According to r²SCAN, Pd2AgAuH2 [Cmmm] has a volume per atom of 12 Å³ per atom.
At the r2SCAN+rVV10 level, LiCaCl3 [R-3c] shows a volume per atom of 25 Å³ per atom.
According to r²SCAN, RbNbWO6 [Cc] has a volume per atom of 16 Å³ per atom.
At the HSE06+D3 level, Sn(NH2)2F2 [C2/m] shows a volume per atom of 9 Å³ per atom. Experiment gives it a volume of 9.46 Å³/atom (293 K, diffraction).
According to GGA-PBEsol, CaDyS2 [Fd-3m] has a volume per atom of 21 Å³ per atom.
At the r²SCAN level, Pd2GaAl [Fm-3m] shows a volume per atom of 14 Å³ per atom.
According to HSE06, KScTe2 [R-3m] has a volume per atom of 33 Å³ per atom.
At the HSE06 level, RbBaBi [Pnma] shows a volume per atom of 46 Å³ per atom.
At the r²SCAN level, NaIr3O9 [P-3m1] shows a volume per atom of 12 Å³ per atom.
At the r²SCAN level, BaPtCd2 [Cmcm] shows a volume per atom of 26 Å³ per atom.
At the r²SCAN level, LaCo6Ni6B6 [R-3m] shows a volume per atom of 10 Å³ per atom.
According to HSE06, LaGaN2 [I-42d] has a volume per atom of 14 Å³ per atom.
At the GGA-PBE level, YScPt [Pnma] shows a volume per atom of 23 Å³ per atom.
At the r²SCAN level, SrRhAs [P213] shows a volume per atom of 23 Å³ per atom.
At the r²SCAN level, HfCu2Si2 [I4/mmm] shows a volume per atom of 14 Å³ per atom.
At the r2SCAN+rVV10 level, BaSnP2S6 [P21] shows a volume per atom of 25 Å³ per atom.
According to r²SCAN, NbMo2N [P4/nmm] has a volume per atom of 13 Å³ per atom.
At the r2SCAN+rVV10 level, KLiBe2F6 [P1] shows a volume per atom of 12 Å³ per atom.
According to HSE06, Li2HgSiTe4 [I-4] has a volume per atom of 31 Å³ per atom.
According to r2SCAN+rVV10, AuGaSn [P213] has a volume per atom of 22 Å³ per atom.
At the r²SCAN level, HfMoSi [P4/nmm] shows a volume per atom of 17 Å³ per atom.
At the r2SCAN+rVV10 level, Ruddlesden-Popper Ba3Zr2S7 [I4/mmm] shows a volume per atom of 27 Å³ per atom. In experiments on it, the volume is 26.55 Å³/atom (295 K, diffraction).
According to r²SCAN, CuSeS [P213] has a volume per atom of 18 Å³ per atom.
According to r2SCAN+rVV10, LuSbO3 [P4/nmm] has a volume per atom of 14 Å³ per atom.
According to r2SCAN+rVV10, RbLaSe3 [Pmmn] has a volume per atom of 31 Å³ per atom.
According to r2SCAN+rVV10, Rh2IrPt4Cu2 [C2/m] has a volume per atom of 14 Å³ per atom.
At the r2SCAN+rVV10 level, SrMgH4 [Cmc21] shows a volume per atom of 12 Å³ per atom.
According to r2SCAN+rVV10, Cd2PCl2 [P21/c] has a volume per atom of 24 Å³ per atom. In the lab, Cd2PCl2 (P21/c) shows a volume of 23.90 Å³/atom (diffraction).
According to r²SCAN, D024 TiPt3 [P63/mmc] has a volume per atom of 15 Å³ per atom. Experimentally, TiPt3 (P-3m1) has a volume of 14.61 Å³/atom (diffraction).
According to r²SCAN, Ba2MoO4 [I4/mmm] has a volume per atom of 16 Å³ per atom.
At the r²SCAN level, Al4Si7P5 [P-4m2] shows a volume per atom of 20 Å³ per atom.
According to r2SCAN+rVV10, Rb4AgPbBi2 [Pma2] has a volume per atom of 41 Å³ per atom.